Computed values

## Hf2TaSi6 (space group C222)
rSCAN results
volume: 15.5 Å³/atom

## Fe2Sr2OS2Cl2 (space group I4/mmm)
r²SCAN+rVV10 results
volume: 19.0 Å³/atom

## GeS2 (space group I-42d), pressurized to 6 GPa
r2SCAN results
volume: 20.2 Å³/atom
experiment: GeS2 (I-42d) at ambient pressure: volume 22.88 Å³/atom (diffraction)

## TiAlSi (space group P3212)
N12 results
volume: 14.8 Å³/atom

## In2Al2PAsSb2 (space group Cm), -1% uniaxial strain parallel to [100]
MACE-MPA-0 (machine-learned potential) results
volume: 28.4 Å³/atom

## HgNa2SiS4 (space group I-42m), -4.5% uniaxial strain parallel to [110]
LDA results
volume: 22.6 Å³/atom

## Sr-Y-Pt-Ga compound SrYPt2Ga2 (space group P-3m1)
AM05 results
volume: 21.4 Å³/atom

## BaCaSn (space group P4/nmm)
PBEsol results
volume: 37.3 Å³/atom

## BiRb2IO6 (space group Fm-3m)
r2SCAN results
volume: 15.1 Å³/atom

## Sb2SSe2 (space group C2/m)
PET-OMat-S+D3(BJ) (machine-learned potential) results
volume: 25.6 Å³/atom

## SrO2 (strontium oxide) (space group Cmcm)
LDA results
volume: 16.4 Å³/atom
experiment: SrO2 (I4/mmm): volume 13.76 Å³/atom (diffraction)

## Sn4Pb (space group I4/m)
HSE06 results
volume: 28.0 Å³/atom

## LuGeS (space group P4/nmm)
rMS-RPBEl results
volume: 19.8 Å³/atom

## WCs2OCl5 (space group I4mm)
r2SCAN results
volume: 29.9 Å³/atom

## Sb3GaN2As2 (space group Amm2)
vdW-DF2 results
volume: 23.2 Å³/atom

## GaInSSe2 (space group Cc)
PET-OMat-S (machine-learned potential) results
volume: 27.7 Å³/atom

## HgMoO4 (mercury molybdenum oxide) (space group C2/c), (100) biaxial strain, ε = -2.4%
vdW-DF3-opt1 results
volume: 13.2 Å³/atom
experiment: unstrained HgMoO4 (C2/c): volume 13.58 Å³/atom (diffraction)

## Ti-W-Ni compound Ti2WNi (space group Fm-3m)
LDA results
volume: 13.8 Å³/atom

## Cs3KAg4O4 (cesium potassium silver oxide) (space group P1)
r2SCAN results
volume: 28.9 Å³/atom

## La2PtPdP2 (space group P-6m2), +1% biaxial strain in the (0001) plane
PBEsol results
volume: 20.7 Å³/atom

## Cr4N (chromium nitride) (space group Cmmm)
PBEsol results
remark: doubtful: it relaxed to a cell whose proportions differ from the given one's by over 8%
volume: 10.2 Å³/atom

## D022 Al3Nb (space group I4/mmm)
PBEsol results
volume: 15.6 Å³/atom

## Cr-Pd compound Cr4Pd (space group Fmmm)
HSE06 results
volume: 12.0 Å³/atom

## MoBaAsO6 (space group P312)
PET-OMat-S (machine-learned potential) results
volume: 15.1 Å³/atom